Compound & Symmetry & Case & Method & Remark & Result & experimental value \\
\hline
AlIn3N3As & Pm, no. 6 & - & DFT-PBEsol & without LO-TO splitting & highest Γ-point phonon frequency 635 cm⁻¹ & - \\
MoAuLiO4 & I-4, no. 82 & - & PBEsol+U & - & relative permittivity ε_r (electronic contribution, averaged over directions) 4.446; n_∞ (orientational average) 2.109; n_e − n_o 0.205 & - \\
BeZn5S3Te3 & P3m1 & - & DFT-r2SCAN & - & electron band mass 0.19 m_0 & - \\
In4NP2As & Pm & - & DFT (LDA) & - & ΔH_f -0.12 eV/atom & - \\
CaSnN2O8 & C2/m & - & PBEsol+D3(BJ) & doubtful: it includes the strain energy of another functional's geometry & ΔH_f -0.98 eV/atom & - \\
PbZr2Ba3O9 & P-3m1, no. 164 & - & DFT-PBEsol & - & ΔH_f -2.85 eV/atom & - \\
Sn8PbSi & I-4 & - & DFT-PBEsol & - & bulk elastic modulus 43 GPa & - \\
GaAlN2 & P-4m2 & - & DFT-r2SCAN & - & volume 10.9 Å³ per atom & - \\
Na2KCsTe2 & P4mm, no. 99 & - & PET-OMat-S (machine-learned potential) & - & bulk elastic modulus 15 GPa & - \\
2H-Si & - & (11-20) plane strained biaxially by +2%, remaining dimensions unchanged & DFT-HSE06 & without LO-TO splitting & highest Γ-point phonon frequency 508 cm⁻¹ & unstrained Si (4-layer polytype, P63/mmc): highest zone-centre phonon 516 cm⁻¹ (powder, Raman at room temperature) \\
ZnCuAgSiS4 & I-4, no. 82 & - & DFT-PBEsol & - & bulk elastic modulus 83 GPa & - \\
Hf4Cr & I4/m & on the lattice of Ta4Cr & PET-OMat-S (machine-learned potential) & - & lowest optical-branch frequency at the BZ center (negative for an imaginary mode) 38.05 cm⁻¹ & - \\
La3Ge & Pm-3m, no. 221 & - & mTASK & - & electronic DOS in a window of about ±0.2 eV centered on the Fermi energy 1.005 states/eV per atom & - \\
Zn4CdSe4Te & Cm, no. 8 & - & DFT-r2SCAN & - & direction-averaged hole mass m_h (harmonic mean) 0.281 m_0 & - \\
IrNbTi2 & Ama2, no. 40 & - & AM05 & doubtful: it includes the strain energy of another functional's geometry & ΔH_f -0.55 eV/atom & - \\
CdI2-type VTe2 & - & shear strain of +6.75% between the [1-100] and [11-20] directions & DFT (LDA) & - & electronic DOS in a window of about ±0.2 eV centered on the Fermi energy 0.884 states/eV per atom; Fermi-surface average of v_F 2.405 10⁵ m/s; spin polarization around the Fermi energy 19.73 %; max. atomic spin moment m_s 0.806 Bohr magnetons; total energy per atom referenced to zero strain 13.74 meV/atom; shear stress τ 2.616 GPa & - \\
LuHfB4 & Pmmm, no. 47 & - & rSCAN & - & electronic DOS in a window of about ±0.2 eV centered on the Fermi energy 0.178 states/eV per atom & - \\
Sn2CaAs & P4/mmm, no. 123 & - & MACE-MPA-0 (machine-learned potential) & - & volume 25.4 Å³ per atom & - \\
AuLiAg6Pt4 & I4/mmm, no. 139 & - & MACE-MPA-0 (machine-learned potential) & - & lowest optical-branch frequency at the BZ center (negative for an imaginary mode) 43.23 cm⁻¹ & - \\
Cu2InAlS4 & I-42m & -1.5% uniaxial strain along [001] & DFT-HSE06 & - & calculated minimum vertical band gap 1.772 eV; total energy per atom referenced to zero strain 0.754 meV/atom; axial stress under uniaxial loading (tensile positive) -0.798 GPa & - \\
CdBe3S4 & P-43m, no. 215 & - & DFT-r2SCAN & - & volumetric mass density 3.273 g/cc; mean NN distance 2.198 Å; unit-cell edge length a 5.140 Å; average bond length from Cd to its 4 closest atoms 2.440 Å; average bond length from Be to its 4 closest atoms 2.164 Å & - \\
Sn2Si3C4Ge & P3m1, no. 156 & uniaxial ε_[11-20] = +1%, ε_⊥ = 0 & DFT-PBEsol & - & electronic DOS in a window of about ±0.2 eV centered on the Fermi energy 0.109 states/eV per atom; total energy per atom referenced to zero strain 1.117 meV/atom; axial stress under uniaxial loading (tensile positive) 2.521 GPa & - \\
Zr3TiS8 & R-3m & at 4 GPa & HSE06+D3(BJ) & - & calculated E_g 0.73 eV & - \\
α-AuO2F6 & - & - & PBEsol+SOC & - & max. atomic spin moment m_s 0.435 Bohr magnetons; highest atom-resolved orbital moment m_L in absolute value 0.002 Bohr magnetons & - \\